How well do first-principles methods describe CBrF3 (P21/c)?

Volume: calculated: r2SCAN+rVV10 16.76 Å³/atom | experiment: 17.63 Å³/atom (2 K, diffraction)